DFT results

monoclinic CsW2O2F9 (P2/c) by r2SCAN -> energy above hull (E_hull) 0.0 meV atom⁻¹, energy of cohesion 5.08 eV per atom, density ρ 4.96 g/cm^3, formation energy E_f calculated with spin–orbit coupling (SOC) -2.910 eV per atom
Cs2PtBr2F4 (I4/mmm) by r²SCAN+rVV10 -> computed SOC-corrected minimum direct gap 1.47 eV
cubic LiRhIn2 (Fm-3m) by r2SCAN -> bulk modulus B 104 GPa
monoclinic AgPdAs2O7 (C2) by r2SCAN -> hole effective mass along [010] 2.2 m0, valence-band hole effective mass at an angle of 19° to the reciprocal axis c* 5.8 m0, hole eff. mass (19° from a) 12 m0
BaAgNiF6 (C2) by r²SCAN+U -> electron effective mass for density of states calculations 19 m0, effective density of states for electrons at room temperature 2.1e+21 cm⁻³, splitting between the lowest CB and the next like-spin CB 3.67 eV, hole eff. mass 23 m0, m*_DOS,h 15 m0, VB effective density of states at room temperature 1.5e+21 cm⁻³
monoclinic TeSeI2 (Cm) by r²SCAN+rVV10 -> energy above hull (E_hull) 72 meV atom⁻¹, energy of cohesion 2.04 eV per atom, density ρ 5.13 g/cm^3, formation energy E_f calculated with spin–orbit coupling (SOC) -0.009 eV per atom
tetragonal HfZr2Ge2 (P4/mbm) by r2SCAN -> bulk modulus B 134 GPa
CsCdMnCl5 (C2/c) by r²SCAN+U+rVV10 shifted to the HSE06 gap -> RI at 589 nm (vibration direction 5° from a) 1.73, n_b(589 nm) 1.75, refractive index at 589 nm nearly normal to the ab plane 1.76
rhombohedral La2ZnRuO6 (R-3) by r2SCAN -> rate of change of the band gap with pressure -1.1 meV/GPa, computed bandgap volume deformation potential α_V 0.20 eV, computed dE_g^dir/d ln V -0.37 eV, normalized volume derivative of the magnetic moment, (V/M)(dM/dV) 0.05, inverse volume compressibility 172 GPa
trigonal SrAlGeH (P3m1) by r2SCAN -> bulk/shear modulus ratio 1.23, longitudinal wave velocity 5.27 km/s, shear sound velocity 3.29 km/s, Debye velocity 3.62 km/s, θ_D 401 K, minimum lattice contribution to the thermal conductivity 0.91 W/m·K
cubic Rb6RaI8 (Fm-3m) by r²SCAN+rVV10 -> average volume of rubidium atoms by Bader partitioning 30.9 Å^3, average volume of radium atoms by Bader partitioning 34.2 Å^3, average volume of iodine atoms by Bader partitioning 63.2 Å^3
K2Mn2(SO4)3 (P213) by r²SCAN+U -> cell volume per atom 13.7 Å3/atom; vs experiment: volume = 13.59 Å³/atom (diffraction)
VNi4Pt3 (I4/mmm) by r2SCAN -> interband imaginary permittivity ε″ at 3 eV 14, interband imaginary permittivity ε″ at 5 eV 5.5
monoclinic Y4PI5 (C2/m) by r²SCAN+rVV10 -> N_4d(E_F) of Y in states/(eV·Y atom) 0.60, N_3p(E_F) of P in states/(eV·P atom) 0.025, N_5p(E_F) of I in states/(eV·I atom) 0.041
hexagonal Sc3Zr3RuTe2 (P-62m) by r2SCAN -> interband imaginary permittivity ε″ at 0.5 eV 59, interband imaginary permittivity ε″ at 0.75 eV 49, interband imaginary permittivity ε″ at 1 eV 47, interband imaginary permittivity ε″ at 1.25 eV 37, interband imaginary permittivity ε″ at 1.5 eV 29, interband imaginary permittivity ε″ at 2 eV 19
monoclinic Pd2Al5 (C2/c) by r2SCAN -> electronic density of states at the Fermi level N(E_F) 0.21 per eV per atom
rhombohedral KNa2NpI6 (R3) by r²SCAN+rVV10 -> effective mass of holes in the a–b plane 27 m0, hole effective mass along the c axis 5.3 m0
tetragonal NiRh6Pt (P4/mmm) by r2SCAN -> average Ni Bader charge 0.28 e, average Rh Bader charge 0.00 e, average Pt Bader charge -0.31 e
orthorhombic Hf2Zr3Rh (Cmmm) by r2SCAN -> interband imaginary permittivity ε″ at 3 eV 15, interband imaginary permittivity ε″ at 5 eV 10
K3Tl3PtO8 (R-3m) by r2SCAN -> energy above hull (E_hull) 0.0 meV atom⁻¹, energy of cohesion 3.61 eV per atom, density ρ 7.21 g/cm^3, formation energy E_f calculated with spin–orbit coupling (SOC) -1.118 eV per atom
monoclinic InSbO4 (indium antimonate) (P21/c) by r²SCAN shifted to the HSE06 gap -> refractive index n (λ → ∞) 1.95, ε_inf 3.81, n at 589 nm 2.00, Δn(λ → ∞) 0.074, refractive-index anisotropy at 589 nm 0.066, absorption threshold for vertical transitions at α = 1 μm⁻¹ 3.35 eV
tetragonal YBi2O4Se (P4/mmm) by r2SCAN -> magnetic moment 0.00 μB per atom
Sr2MnHfO6 (P4/mmm) by r²SCAN+U -> electron eff. mass (ab plane) 0.28 m0
monoclinic SrY3Ir (P21/m), 193Ir nuclear gamma resonance (NGR) spectrum by r2SCAN -> Ir IS vs. Ir metal 2.67 mm/s